First-principles data

Within r2SCAN+rVV10, at 300 K with vibrations, Sr₅Sn₂As₆ in Pbam, orthorhombic is found to have a vibrationally corrected r²SCAN volume at room temperature of 29.13 Å3/atom. Measurements on Sr5Sn2As6 (Pbam) find a volume of 28.80 Å³/atom (150 K, diffraction).

Within r2SCANh, MgBeSn₂P₄ in I-4, tetragonal (remark: without LO-TO splitting) is found to have a highest optical phonon frequency at Γ of 525 1/cm.

Sb16Se3 in R-3m was studied in r2SCAN+rVV10, with independent particles, where its optical constant k of the film at 248 nm equals 2.17 and its refractive index n of the film at 248 nm equals 1.11.

KTlGeS₃ in C2/m, monoclinic was studied in r2SCAN+rVV10, where its modulus of rigidity (G) equals 8 GPa and its tensile modulus equals 21 GPa.

Within r²SCAN, Li₂SnTeO₆ in Pnn2, orthorhombic is found to have an electron effective mass for density of states calculations of 0.46 m_0, a m*_DOS,h of 3.78 m_0, a minimum energy separation to the next conduction band for states near the CBM of 1.59 eV, a smallest principal value of the conduction-band effective mass tensor of 0.40 m_0, a heaviest principal electron mass of 0.59 m_0 and a splitting between the spin-up and spin-down conduction band minima of 0.00 eV.

ZnBe2Te3 in Cc was studied in Boltzmann equation in r2SCAN+rVV10, where its off-diagonal fraction κOD/κL at room temperature (BTE, r2SCAN) equals 0.55 %, its ratio of largest to smallest principal lattice thermal conductivity at room temperature from the phonon Boltzmann equation at the r²SCAN level equals 1.17, its lattice thermal conductivity along the least conductive direction at room temperature (BTE, r2SCAN) equals 16.70 W/(m K), its mean ratio of phonon line width to phonon frequency at room temperature (DFT-BTE, r2SCAN) equals 0.49 % and its average κL at room temperature (BTE, r2SCAN) equals 18.23 W/(m K).

CsGaPH in P3m1, trigonal was studied in HSE, where its calculated smallest direct band-gap energy Eg,dir equals 2.28 eV, its calculated fundamental gap including spin–orbit effects equals 2.27 eV, its crystal density equals 4.21 g cm⁻³ and its formation energy with respect to competing phases equals 15 meV/atom.

Ti₃CdC₂ MAX phase was studied in r²SCAN, where its modulus of rigidity (G) equals 91 GPa and its tensile modulus equals 227 GPa.

DyCo12B6 in R-3m was studied in r²SCAN, where its crystal density equals 8.39 g cm⁻³, its formation energy with respect to competing phases equals 25 meV/atom and its DOS at the Fermi level equals 0.58 per eV per atom.

monazite-type YPO₄ was studied in BSE on r2SCAN, where its O K-edge linear dichroism equals 1.24 Mb and its energy of the first O K-edge peak below the conduction band minimum (BSE) equals 0.4 eV.

Aurivillius-phase Bi₂W₂O₉ in Pbcn, orthorhombic was studied in r2SCAN+rVV10, where its modulus of rigidity (G) equals 55 GPa and its tensile modulus equals 134 GPa.

Within r2SCANh, Ca₄AsCl₅ in Cmmm, orthorhombic is found to have a formation enthalpy of -2.43 eV/atom.

Ag₂CdGeTe₄ in I-4, tetragonal was studied in AMSET without the carriers' screening of phonons (r2SCAN's bands fitted to HSE06's, with spin-orbit coupling), where its Seebeck coefficient calculated with AMSET at 600 K and a hole concentration of 10¹⁹ cm⁻³ equals 369 μV/K, its polar optical phonon scattering rate of holes in the pure crystal at 600 K equals 53.4 per ps, its Fröhlich scattering fraction for holes in the impurity-free crystal at 600 K equals 87 % and its AMSET electrical conductivity at 600 K for a hole concentration of 10¹⁹ cm⁻³ equals 66 S/cm.

Ag₂BeSiTe₄ in I-4, tetragonal was studied in r2SCANh, of the electrons alone, at long wavelengths, where its birefringence Δn equals 0.034 and its index of refraction (n) equals 2.870.

Mg₇NiO₈ in P4/mmm, tetragonal was studied in r2SCAN+U, where its crystal density equals 3.99 g cm⁻³ and its formation energy with respect to competing phases equals 1 meV/atom.

Na₄P₂S₆ in C2/m, monoclinic was studied in a calculation of effective masses (r2SCAN on HSE06's structure, without spin-orbit coupling), where its electron effective mass for density of states calculations equals 0.73 m_0, its m*_DOS,h equals 3.02 m_0, its avg. mh* equals 1.80 m_0, its minimum energy separation to the next conduction band for states near the CBM equals 0.69 eV, its smallest principal value of the conduction-band effective mass tensor equals 0.49 m_0 and its heaviest principal electron mass equals 1.79 m_0.